Calculated properties

1. bcc Ta: vdW-DF2 volume 19.3 Å³ per atom; vs measured: volume 18.01 Å³/atom (diffraction)
2. chalcopyrite SnZnP2: OFR2 isotropic shear modulus 41.2 GPa, isotropic Young's modulus 104 GPa, isotropic Poisson's ratio 0.260, elastic constant C11 108 GPa, elastic constant C12 54.3 GPa, elastic constant C13 53.3 GPa